With r²SCAN, we obtain for Cd substituting for Sr in Ruddlesden-Popper Sr2TiO4 (I4/mmm) (1 in 10) a calculated largest Eg near the Fermi energy of 2.469 eV and a calculated energy gap between occupied and unoccupied states of 2.469 eV. Experimentally, Sr2TiO4 (I4/mmm) has an optical gap of 3.46 eV (from a Tauc plot for an indirect gap, at an unstated temperature, by diffuse reflectance, on a powder).

Calculations on Al6 La2 Pt1 Si4 (R-3m, No. 166) with PBEsol (remark: without LO-TO splitting) yield a highest-frequency Γ mode without LO–TO splitting of 378 1/cm.

With r²SCAN, we obtain for BiSb3W2O12 (Cm) (remark: doubtful: it includes the strain energy of another functional's geometry) a ΔH_mix relative to Bi2WO6 (C2/m) and Sb2WO6 (C2/m) of 7.897 meV atom⁻¹.

With r2SCAN+rVV10, we obtain for PtNi3 (R-3m) an atomic volume of 11.8 A^3/atom.

Calculations on the (10-10) Ga2 Hf6 Pd1 surface (P-62m, No. 189) (film 6.7 angstroms in thickness) with PBEsol yield a DOS within ~0.2 eV of EF of 1.218 states/eV per atom.

With TASK, we obtain for the (010) surface of BeCuGaSe3 (Cm) (7.7 Å film) a calculated lowest direct bandgap of 2.231 eV.

Calculations on the (110) surface of PdHg (P213) (11.0 Å film) with BLYP yield a DOS within ~0.2 eV of EF of 0.337 states/eV per atom.

With SevenNet-l3i5 (machine-learned potential), we obtain for fluorine substituting for carbon (next to 3 Hf and 3 Zr) in C2 Hf2 N3 Zr3 (R3m, No. 160) (1-in-8 replacement) an energy of substitution of -2.40 eV.

Calculations on the (0 0 1) Co1 V10 surface (C2/m, No. 12) (film 11.1 angstroms in thickness) with MEAM (force field) yield a surface energy per unit area of 2.69 J/m².

Calculations on a 2D sheet of ordered Hf0.75Ti0.25S0.5Se1.5 (C2/m, No. 12) (2 monolayers) with LDA yield a VBM depth below vacuum of 5.65 eV.

Calculations on the (1 1 0) Co2 Ti3 surface (P4/mmm, No. 123) (film 6.2 angstroms in thickness) with r²SCAN (remark: doubtful) yield a nearest-neighbor distance averaged over all atoms of 2.510 Å, a slab thickness between the outermost nuclei of 4.361 Å and a minimum interatomic distance of 2.408 Å.

Calculations on Al1 Cr1 Hf1 Ru1 (F-43m, No. 216) with CAM-B3LYP yield a calculated largest Eg near the Fermi energy of 2.789 eV, a calculated energy gap between occupied and unoccupied states of 2.789 eV and a largest local magnetic moment (spin contribution) of 3.504 μ_B.